Simulation summary

In the lab, PbO (Pbcm) shows a volume of 19.22 Å³/atom (diffraction). beta-PbO [Pbcm] was studied in optB88-vdW (remark: doubtful: it relaxed to a cell whose proportions differ from the given one's by over 8%), where its cell volume per atom equals 19.6 Å3/atom. In the lab, CH4N2S (Pnma) at ambient pressure shows a volume of 11.27 Å³/atom (diffraction). thiourea (CH4N2S) [Pnma] (at 8 GPa) was studied in rVV10, where its cell volume per atom equals 8.1 Å3/atom. Within DFT (r2SCAN), NbCr3Al2C2 [P3m1] (-2% biaxial strain in the (0001) plane) is found to have a cell volume per atom of 11.5 Å3/atom. monoclinic AlPS$_2$ [P2/c, no. 13] was studied in DFT (r2SCAN), where its cell volume per atom equals 18.8 Å3/atom.